Compound & Symmetry & System & Method & Formation enthalpy [eV atom⁻¹] & experiment \\
\hline
NdSI & R$\bar{3}$m, #166 & - & r²SCAN+rVV10 & -2.1 & - \\
praseodymium bismuth indium oxide PrBi$_7$In$_8$O$_{24}$ & P1, #1 & - & r²SCANh & -1.7 & - \\
RbPbBr3 & Cmcm & - & r²SCAN+rVV10 & -1.4 & - \\
Ca6Bi3O2 & I4/mmm & - & r²SCAN+rVV10 & -1.8 & - \\
GeSe$_3$ & P2$_1$/m, #11 & - & optB86b-vdW & -0.1 & - \\
gallium telluride GaTe & R$\bar{3}$m, #166 & - & vdW-DF3-opt2 & -0.3 & GaTe (C2/m): formation enthalpy -78.8 kJ/mol (298 K, calorimetry) \\
hexagonal W$_2$N$_3$ & - & - & r²SCAN+rVV10 & -0.2 & - \\
V$_2$TcRu intermetallic & Fm$\bar{3}$m, #225 & - & r2SCAN & -0.4 & - \\
Sb$_2$TeSe$_2$ & R$\bar{3}$m, #166 & treated as non-magnetic & r²SCAN+rVV10 & -0.2 & - \\
gadolinium tin selenide Gd$_2$SnSe$_5$ & Pbam, #55 & - & r2SCAN & -1.5 & - \\
ilmenite CdTiO3 & R-3 & - & r2SCAN & -2.5 & formation enthalpy -1231 kJ/mol (298 K, Barin's thermochemical tables) \\
niobium arsenide NbAs & I4$_1$md, #109 & - & PBEsol & -0.8 & - \\
LaZn$_2$PN$_4$ & P3$_1$21, #152 & - & HSE06 & -0.8 & - \\
yttrium gallium antimonide Y$_5$Ga$_2$Sb & I4/mcm, #140 & - & r2SCAN & -0.8 & - \\
barium iridium oxide Ba$_4$Ir$_2$O$_9$ & P$\bar{6}$2m, #189 & - & r2SCAN & -2.1 & - \\
cobalt nickel boride Co$_{32}$NiB$_{31}$ & Pm, #6 & treated as non-magnetic & r2SCAN & -0.2 & - \\
Au31GaS16 & R-3m & no spin & B3LYP & -0.3 & - \\
SrCa$_7$Ce$_8$Re$_8$H$_{48}$ & F$\bar{4}$3m, #216 & - & r2SCAN & -0.6 & - \\
TlPaO3 & Pm-3m & - & r2SCAN & -3.0 & - \\
Y$_{10}$C$_3$Bi$_4$ & I4/mmm, #139 & - & r2SCAN & -0.7 & - \\
SnS & Pnma & - & HSE06+D3 & -0.5 & formation enthalpy -100 kJ/mol (298 K) \\
AgBiBr4 & P2/m & - & r²SCAN+rVV10 & -0.7 & - \\
indium vanadium oxide InVO$_4$ & P$\bar{1}$, #2 & treated as non-magnetic & r²SCAN+rVV10 & -2.3 & - \\
orthorhombic TmVO$_3$ & - & - & r2SCAN & -3.4 & - \\
Ag2GeTeS2 & Cc & - & r2SCAN & -0.2 & - \\
quadruple perovskite NdCu3Fe4O12 & - & - & r²SCAN+U & -1.6 & - \\
K2ZrSi2O7 & P21/c & - & r2SCAN & -3.1 & - \\
ordered CdSe$_{0.5}$S$_{0.5}$ & P3m1, #156 & - & HSE06 & -0.8 & - \\
thallium cadmium telluride Tl$_2$CdTe$_2$ & P2$_1$/c, #14 & - & r²SCAN+rVV10 & -0.4 & - \\
actinium tin telluride Ac$_2$SnTe & P4/mmm, #123 & - & r2SCAN & -1.4 & - \\
scandium aluminum oxide Sc$_3$Al$_5$O$_{12}$ & Ia$\bar{3}$d, #230 & - & HSE06 & -3.3 & - \\
AuAsSe & Pnma, #62 & - & r2SCAN & 0.0 & - \\